When rhombohedral Cd5 Mg1 S6 (#146) (lattice parameters set to MgCd<sub>5</sub>Se<sub>6</sub> values) is calculated with HSE, the computed direct gap E<sub>g</sub>,dir is 2.132 eV.

When Cd3Mg2Te5 (R3m) is calculated with HSE, the computed direct gap E<sub>g</sub>,dir is 1.935 eV. In experiments on Cd0.6Mg0.4Te (alloy, F-43m), the band gap is 2.35 eV (film, 5 K).

When K2ThSb2 (P-3m1) is calculated with r²SCAN+D3(BJ)-ATM+SOC, the computed direct gap E<sub>g</sub>,dir is 1.301 eV.

When monoclinic O6 Sr1 V2 (#12) (under 2 GPa) is calculated with HSE, the computed direct gap E<sub>g</sub>,dir is 4.094 eV.

We ran evGW0@r²SCAN on orthorhombic Au1 Mg1 Rb1 Te2 (#67) and found that its computed direct gap E<sub>g</sub>,dir is 3.482 eV.

We ran PBE0 on Ba2HfS4 (I4/mmm) and found that its computed direct gap E<sub>g</sub>,dir is 2.357 eV.

When monoclinic Bi2 O1 Te2 (#12) is calculated with HSE06+D3(BJ), the computed direct gap E<sub>g</sub>,dir is 0.583 eV, the polycrystalline shear modulus in the Voigt-Reuss-Hill approximation is 20.02 GPa, the Young's modulus E in the Hill approximation is 50.36 GPa and the ν (Hill average) is 0.258.

When tetragonal Ga3 N4 Y1 (#121) (lattice parameters set to InGa<sub>3</sub>N<sub>4</sub> values) is calculated with r²SCAN, the computed direct gap E<sub>g</sub>,dir is 2.704 eV.

When tetragonal B1 Cu2 Ga1 S4 (#82) is calculated with HISS, the computed direct gap E<sub>g</sub>,dir is 3.525 eV.

We ran GLLB-SC on monoclinic NO<sub>2</sub> (under 2 GPa) and found that its computed direct gap E<sub>g</sub>,dir is 4.166 eV.

We ran DSH on ZrO2 (Pca21) (+1% biaxial strain in the (010) plane) and found that its computed direct gap E<sub>g</sub>,dir is 6.584 eV. Experimentally, unstrained ZrO2 (monoclinic, P21/c) has a smallest direct gap of 5.3 eV (electron energy loss spectroscopy).

When hexagonal Al1 As1 H1 Na1 (#186) (-1% strain applied along the [11-20] axis) is calculated with GW (G0W0@r²SCAN), the computed direct gap E<sub>g</sub>,dir is 3.912 eV.

When trigonal ordered ZnSe<sub>0.5</sub>Te<sub>0.5</sub> (#156) is calculated with LDA, the computed direct gap E<sub>g</sub>,dir is 0.465 eV. When ZnSe0.5Te0.5 (alloy, F-43m) is measured, the band gap is 2.3 eV.

When orthorhombic Hf1 O8 Si1 Ti2 (#35) (under 6 GPa) is calculated with PBEsol0, the computed direct gap E<sub>g</sub>,dir is 4.139 eV.

When AgAl2O3Br (Cm) is calculated with HSE12, the computed direct gap E<sub>g</sub>,dir is 2.337 eV.

We ran B3PW91 on monoclinic Cd1 Hg2 In3 O3 Sb3 (#8) and found that its computed direct gap E<sub>g</sub>,dir is 1.165 eV.

When rhombohedral Al2 N5 Sc2 Y1 (#160) is calculated with HISS, the computed direct gap E<sub>g</sub>,dir is 2.771 eV.

When rhombohedral Ag3 Au1 S2 (#166) is calculated with LC-ωPBE, the computed direct gap E<sub>g</sub>,dir is 7.114 eV.

When triclinic P4 Ru1 Sn4 (#1) is calculated with HSE, the computed direct gap E<sub>g</sub>,dir is 1.484 eV.

When monoclinic K1 Na2 O3 P1 S1 (#8) (under biaxial strain of -1% in the (001) plane) is calculated with MGGAC, the computed direct gap E<sub>g</sub>,dir is 5.639 eV.

When monoclinic ordered BeSnP<sub>0.5</sub>As<sub>1.5</sub> (#5) (under biaxial strain of +3% in the (001) plane) is calculated with AM05, the computed direct gap E<sub>g</sub>,dir is 0.786 eV.

We ran HSE on tetragonal ordered Cd<sub>0.25</sub>Hg<sub>0.75</sub>Te (#121) (lattice parameters set to MgHg<sub>3</sub>Te<sub>4</sub> values) and found that its computed direct gap E<sub>g</sub>,dir is 0.309 eV.

When orthorhombic ordered AlAs<sub>0.5</sub>Sb<sub>0.5</sub> (#31) (lattice parameters set to Ga<sub>2</sub>AsSb values) is calculated with HISS+SOC, the computed direct gap E<sub>g</sub>,dir is 1.602 eV.

When 2H-YCuO<sub>2</sub> (+1.6% (10-10) biaxial strain, out-of-plane dimension fixed) is calculated with HSE, the computed direct gap E<sub>g</sub>,dir is 4.132 eV.